Task: estimate the GFN1-xTB (tight binding) result for 2H-silicon carbide [P63mc] (+1.6% biaxial strain in the (10-10) plane).
Answer: atomic volume 12 A^3/atom
Experimentally, unstrained SiC (P63mc) has a volume of 10.34 Å³/atom (diffraction).

Q: What does DFT-PBE give for Al2B3N3P2 [Cm] (at 5 GPa)?
A: The theoretical E_gap is 0.6 eV.

Task: estimate the WC result for MgZnO2 [Pmn21].
Answer: minimum optical phonon frequency ω_min at the Γ point (imaginary modes negative) 94.29 cm⁻¹

Q: What does PBE0@PBE give for PbIn2O4 [Cc]?
A: The theoretical minimum direct band gap is 4.420 eV.

Q: What does DFT (r2SCAN) give for κ-Ga2O3 [Pna21]?
A: The atomic volume is 10 A^3/atom.
In the lab, Ga2O3 (C2/m) shows a volume of 10.44 Å³/atom (273 K, diffraction).

Q: What does rev-vdW-DF2 give for WMoSeTe3 [P3m1] (-0.5% biaxial strain in the (0001) plane)?
A: The conduction-band effective mass is 0.48 m_e.

Task: estimate the DFT-PBEsol result for NaCl-type cadmium telluride.
Answer: K_0 57 GPa
Experiment gives CdTe (Fm-3m) a bulk modulus of 68.7 GPa (6-coordinate, high-pressure phase).

Task: estimate the DFT-PBE result for LaVAs2Cl2 [Pm] (remark: doubtful).
Answer: directionally averaged hole effective mass (harmonic mean) 1.047 m_e

Task: estimate the PBEsol0 result for pyrite-type MgTe2 [Pa-3].
Answer: theoretical minimum direct band gap 2.521 eV

Task: estimate the DFT-PBEsol result for SiZrO4 [Cmmm].
Answer: atomic volume 10 A^3/atom
Experiment gives SiZrO4 (I41/amd) a volume of 10.90 Å³/atom (diffraction).

Q: What does DFT-PBEsol give for CdZnTe2 [P-4m2] (-1.2% biaxial strain in the (110) plane) (remark: without LO-TO splitting)?
A: The highest-frequency Γ mode without LO–TO splitting is 175 cm⁻¹.

Q: What does AM05 give for TiW3Al2C2 [P-3m1] (P-3m1 order with 17% unlike pairs) (remark: doubtful: it includes the strain energy of another functional's geometry)?
A: The formation energy from the elements is -0.3 eV atom⁻¹.

Q: What does DFT-PBEsol give for Nb5C2N3 [R-3m]?
A: The a-axis lattice constant is 3.112 Å, the c is 38.37 Å, the mass per unit volume is 8.210 g/cm^3, the mean nearest-neighbour distance is 2.188 Å, the shortest C nearest-neighbour distance is 2.172 Å and the maximum distance from C to its first-shell neighbors is 2.174 Å.

Q: What does RPBE give for BST50 (BaSrTi2O6) [P4/mmm] (+2.4% uniaxial strain along [100], other dimensions held)?
A: The directionally averaged hole effective mass (harmonic mean) is 1.246 m_e, the energy difference ΔE with respect to the unstrained lattice is 6.795 meV/atom and the uniaxial stress (tension positive) is 6.777 GPa.

Q: What does PET-OMat-S (machine-learned potential) give for Co3Pd [P-3m1] (+3% uniaxial strain along [0001])?
A: The energy difference ΔE with respect to the unstrained lattice is 8.336 meV/atom and the uniaxial stress (tension positive) is 7.200 GPa.

Task: estimate the DFT-PBE result for LiNbO3-type zinc metatitanate.
Answer: theoretical minimum direct band gap 2.949 eV
In experiments on ZnTiO3 (R-3), the band gap is 3.1 eV.

Q: What does DFT-PBE give for CrRhGe [Ima2]?
A: The a-axis lattice constant is 7.190 Å, the lattice parameter b is 11.30 Å and the c is 6.557 Å.

Q: What does AM05 give for VWMo2Si8 [I-4m2] (remark: doubtful: the average over energy may be far from the value at the Fermi level itself, and can even change the other way)?
A: The density of states within about 0.4 eV of the Fermi energy is 0.252 states/eV per atom.

Task: estimate the MACE-MPA-0 (machine-learned potential) result for MnNiO2 [I41/amd].
Answer: atomic volume 11 A^3/atom

Q: What does DFT-PBEsol give for Ti4IrAg3 [P4/mmm]?
A: The density of states within about 0.2 eV of the Fermi energy is 1.294 states/eV per atom.

Task: estimate the DFT-PBEsol result for 4H-germanium [P63/mmc] (remark: doubtful: it includes the strain energy of another functional's geometry).
Answer: structural energy difference relative to the P43212 form -106.1 meV/atom

Task: estimate the PBE+D3(BJ) result for ScNbPTe2 [R3m].
Answer: atomic volume 22 A^3/atom

Task: estimate the PBEsol+D3(BJ) result for alpha-quartz silica [P3221] (+1% biaxial strain in the (0001) plane).
Answer: theoretical E_gap 5.7 eV
In the lab, unstrained SiO2 (quartz, P3121) shows a band gap of 9.0 eV (approximate).

Q: What does PBE+D3 give for BiAsPI [P3m1] (at 0.5 GPa)?
A: The density of states within about 0.4 eV of the Fermi energy is 0.388 states/eV per atom.

Task: estimate the MACE-MPA-0 (machine-learned potential) result for NiZnGa4 [C2/m] (-1.5% biaxial strain in the (001) plane).
Answer: energy difference ΔE with respect to the unstrained lattice 2.715 meV/atom and average in-plane stress (σ_xx + σ_yy)/2 (tensile > 0) -1.697 GPa

Q: What does MACE-MPA-0 (machine-learned potential) give for PbTi2NbO6 [P4/mmm]?
A: The atomic volume is 12 A^3/atom.

Q: What does DFT (r2SCAN) give for Ga2Cd3SnO8 [Cm]?
A: The theoretical E_gap is 0.6 eV.

Task: estimate the DFT-PBEsol result for PbHfNSb [P3m1].
Answer: formation energy from the elements -0.7 eV atom⁻¹

Task: estimate the DFT-PBE result for TiNbO4 [P-4m2].
Answer: mass per unit volume 5.367 g/cm^3, mean nearest-neighbour distance 1.964 Å, a-axis lattice constant 3.481 Å, c 5.228 Å and avg. NN distance at the Ti site (4 neighbors) 1.968 Å

Task: estimate the PET-OMAD-S (machine-learned potential) result for Hf2Zr2Ti3N7 [R3m].
Answer: shear modulus (VRH average) 145.3 GPa, Hill-averaged Young's modulus 364.9 GPa, elastic stiffness c11 429.9 GPa, elastic stiffness c12 132.9 GPa, elastic stiffness c13 182.7 GPa and elastic stiffness c33 384.6 GPa

Task: estimate the DFT (LDA) result for Ti7CN6 [R-3m] (+2.4% uniaxial strain along [0001]).
Answer: density of states within about 0.4 eV of the Fermi energy 0.403 states/eV per atom

Task: estimate the PET-OMat-S (machine-learned potential) result for Ba2TiSnO6 [Fm-3m] (-0.8% biaxial strain in the (001) plane).
Answer: energy difference ΔE with respect to the unstrained lattice 1.572 meV/atom and average in-plane stress (σ_xx + σ_yy)/2 (tensile > 0) -2.297 GPa